Simulation summary

- GaAlSb2 [Pmn21]: GGA-PBEsol heat of formation -0.11 eV atom⁻¹
- Cu3AsS4 [P-43m], +1% uniaxial strain along [110]: HISS (remark: doubtful) calculated lowest direct bandgap 1.446 eV [experiment: unstrained Cu3AsS4 (Pmn21): smallest direct gap 1.44 eV (optical and photocurrent spectra)]
- C₄TiV₃ [Pm3̄m]: GGA-PBEsol bulk elastic modulus 312 GPa
- Li2AgPSe2S2 [Fmm2]: GGA-PBEsol bulk elastic modulus 39 GPa
- W3Mo2Ru [P4/mmm]: PET-OMAD-S (machine-learned potential) bulk elastic modulus 289 GPa
- GeMg₆O₈ [Fm3̄m]: PET-OMAD-S (machine-learned potential) lowest zone-center optical phonon frequency (negative if imaginary) 204.6 cm^-1, mean κ_lat (T = 300 K) 14.37 W/m-K, isotopically pure lattice thermal conductivity κ_pure at room temperature, averaged over x, y and z 14.79 W/m-K
- Ba2SrCd2 [P-3m1]: vdW-DF3-opt2 DOS within ~0.2 eV of EF 1.246 states/eV per atom
- CdIn₂O₆Zn₂ [R3m]: r²SCAN effective mass of electrons 0.18 m₀
- AgBa₂CCo [P4/mmm], at 3 GPa: vdW-DF2 lowest zone-center optical phonon frequency (negative if imaginary) 40.09 cm^-1
- Ti5TaAl2C4 [P3m1]: r2SCAN+SOC calculated E_gap 0.00 eV
- CdMg₂Se₄Zn [Cm], +2% biaxial strain in the (010) plane: SOGGA volume per atom 26.0 Å3/atom
- Cd₅SSe₂Te₂ [R3m]: TASK hole effective mass mh* harmonically averaged over directions 0.341 m₀
- Al₂BGaN₄ [I4̄], at 3 GPa: LDA volume per atom 9.2 Å3/atom
- AlNi₇ [I4/mmm], -1.5% biaxial strain in the (100) plane: GGA-PBEsol lowest zone-center optical phonon frequency (negative if imaginary) 155.1 cm^-1
- scandium orthoniobate [C2/m], +2.4% biaxial strain in the (001) plane: evGW0@r2SCAN calculated E_gap 5.39 eV [experiment: unstrained ScNbO4 (monoclinic wolframite-type, P2/c): band gap 4.8 eV (powder, UV-vis diffuse reflectance)]
- AsCs₂F₆Na [Fm3̄m]: HSE06+BSE binding energy Eb of the lowest-energy direct exciton 1.371 eV, photon energy of the first optically allowed exciton resonance 4.665 eV, refractive index at λ = 589 nm from the Bethe–Salpeter equation 1.687
- SrC6 [R-3m]: PET-OMat-S (machine-learned potential) heat of formation -0.15 eV atom⁻¹
- Ga₃InP₃Sb [P3m1]: LDA VRH shear modulus G 38.54 GPa, Young's modulus (Voigt–Reuss–Hill average) 97.99 GPa, single-crystal elastic constant C11 124.2 GPa, single-crystal elastic constant C12 51.56 GPa, single-crystal elastic constant C13 33.79 GPa, single-crystal elastic constant C33 156.6 GPa
- GeNbTi [I4/mmm]: OFR2 volume per atom 16.7 Å3/atom
- Ba2LaS3 [P-3m1]: r²SCAN lowest zone-center optical phonon frequency (negative if imaginary) 74.22 cm^-1
- cadmium titanium oxide [R3c]: PBEsol+U calculated lowest direct bandgap 2.524 eV [experiment: CdTiO3 (Pnma): band gap 2.8 eV (powder, diffuse reflectance)]
- TaNiP [P-6m2], on the lattice of HfNiP: r²SCAN basal-plane resistivity scaling figure of merit (ρ0λ) 67.10 10⁻¹⁶ Ω m², ρ0λ along c 55.09 10⁻¹⁶ Ω m²
- AcAs₃NPZn₂ [Cm]: r²SCAN (remark: doubtful: the cell and its end members may not have kept one structure) energy relative to the composition-weighted average of AcZn₂PN₄ and AcZn₂PAs₄ in their I4̄2m forms 58.34 meV per atom
- NbRh3Al2 [P4/mmm], on the lattice of NbRh3Ga2: SevenNet-0 (machine-learned potential) (remark: without LO-TO splitting) maximum zone-center phonon frequency (no LO-TO splitting) 354 cm^-1